MgCdTe2 (space group P3m1, no. 156), neutral Cd-site vacancy, supercell size: 36 atoms by r2SCAN meta-GGA → mean outward shift of the defect site's first shell of neighbours -0.149 Å, largest shift of a host atom 0.158 Å
In3PAs2 (space group C222_1, no. 20), (110) surface plane, 11.4 Å thick film by TPSS (remark: doubtful: it includes the strain energy of another functional's geometry) → surface energy 0.7 J/m2
orthorhombic germanium monosulfide, two-dimensional crystal, 1L by DFT-LDA → ionization energy 5.4 eV; vs measured: GeS (orthorhombic (GeS-type, Pnma)): ionisation energy = 5.7 eV (photoemission)
TaW (space group Cmmm), (100) surface, 4.8 Å film by DFT (PBEsol) → surface energy 3.7 J/m2
W2Mo2SeTe7 (space group Pm, no. 6) by r2SCAN+D3(BJ) → density of states within about 0.4 eV of the Fermi level 0.246 states/eV per atom
2H-CuScO2 (space group P63/mmc), (11-20) surface, 6.4 Å film by DFT (PBEsol) → ionization energy 4.4 eV
In2GaAl2P5 (space group R3m, no. 160), (11-20) surface plane, 4.0 Å thick film by r2SCAN0+D4 → ionization energy 6.7 eV
Ga2NAs (space group R3m, no. 160) by DFT (PBEsol) → lattice constant a 3.574 Å, lattice constant c 18.05 Å, density 5.698 g/cm³, mean distance to the nearest neighbour 2.089 Å, shortest distance between two atoms 1.946 Å
indium(III) arsenide, (110)-oriented film, approximately 11 Å thick, with Sb on the outermost As sites by HSE06@PBE → ionization energy 4.8 eV
BiSb3Se2Te2S2 (space group Cm, no. 8) by PBE+D3(BJ) (remark: doubtful: the gap is so narrow that the bands may be inverted) → mean electron mass 0.40 m_e
fergusonite YNbO4 (space group C2/c) by r2SCAN meta-GGA (remark: doubtful) → mean electron mass 1.64 m_e
CsBi2 (space group Fd-3m, no. 227) by DFT (PBEsol) → lattice constant a 9.638 Å; vs measured: a = 9.76 Å (C15 Cu2Mg type)
Na2ZnS2 (space group Ibam, no. 72), neutral S-site vacancy, pure-element reservoirs, 30-atom supercell by DFT (PBEsol) (remark: doubtful: it includes the strain energy of another functional's geometry) → defect formation energy 3.4 eV
CuPt-ordered GaAlAs2 (space group R3m), (11-20) surface, 6.0 Å film by DFT (PBEsol) → ionization energy 5.2 eV
W4MoN5 (space group P-6m2, no. 187), neutral N-site vacancy (site 3 of 3), pure-element reservoirs, 40-atom supercell by DFT (PBEsol) → defect formation energy -0.1 eV
Cs2NaAlCl6 (space group Fm-3m, no. 225), neutral Cl-site vacancy, pure-element reservoirs, 30-atom supercell by MACE-MPA-0+D3(BJ) (machine-learned potential) → defect formation energy 3.2 eV
body-centered cubic niobium metal, (001) surface plane, 21.5 Å thick film by r2SCAN meta-GGA → work function 3.5 eV; vs measured: work function = 4.02 eV (bcc, single crystal, (001) face)
GeSi3C3Sn (space group R3m, no. 160), neutral Si-site vacancy (site 3 of 3), pure-element reservoirs, 32-atom supercell by DFT (PBE) (remark: doubtful: it includes the strain energy of another functional's geometry) → defect formation energy -1.3 eV
Ta3AlC2 (space group P63/mmc) by DFT (PBE) → density of states within about 0.4 eV of the Fermi level 0.196 states/eV per atom
Ge2SbAlSe5 (space group P3m1, no. 156) by HSE06 hybrid DFT → calculated band gap 0.7 eV
LiAgTaNbO6 (space group C2, no. 5) by DFT (PBE) → mean distance from Li to its 4 nearest neighbours 2.035 Å, mean distance from Ag to its 4 nearest neighbours 2.404 Å
Na4SeSO8 (space group F222, no. 22), Cl atom occupying an O lattice site (4-fold site), sublattice concentration 1/16 by SevenNet-0+D3(BJ) (machine-learned potential) → substitution energy 1.1 eV
WMoSi4 (space group C2/m, no. 12) by MACE-MPA-0 (machine-learned potential) → volume 14 Å³/atom
BaSrCuO3 (space group Imm2, no. 44) by DFT (PBE) → density of states within about 0.2 eV of the Fermi level 0.114 states/eV per atom
CuPt-ordered Ga2AsSb, (11-20) surface plane, 8.3 Å thick film by DFT (PBEsol) → electron affinity 4.0 eV
CuPt-ordered In2AsSb, Ge atom occupying a Sb lattice site, sublattice concentration 1/7 by r2SCAN meta-GGA → density of states within about 0.4 eV of the Fermi level 0.136 states/eV per atom
Pd2Pt2Te3SeS4, two-dimensional crystal by HSE06@PBE (remark: doubtful) → electron affinity 3.7 eV
TiW (space group Cmmm, no. 65), (010) surface plane, 11.4 Å thick film by DFT (PBE) → density of states within about 0.2 eV of the Fermi level 1.454 states/eV per atom
orthorhombic magnesium silicon nitride, (100) surface plane, 13.2 Å thick film by AM05 (remark: doubtful: it includes the strain energy of another functional's geometry) → surface energy 2.1 J/m2
Li5Al4 (space group P-3m1, no. 164), (10-10) surface plane, 7.7 Å thick film by DFT (PBE) → calculated band gap 0.0 eV
HfRu, (110)-oriented film, approximately 11 Å thick, with Be on the outermost Hf sites by DFT (PBEsol) → density of states within about 0.2 eV of the Fermi level 0.501 states/eV per atom
Mg2Bi (space group Amm2, no. 38), (010) surface plane, 5.3 Å thick film by r2SCAN meta-GGA → density of states within about 0.2 eV of the Fermi level 0.391 states/eV per atom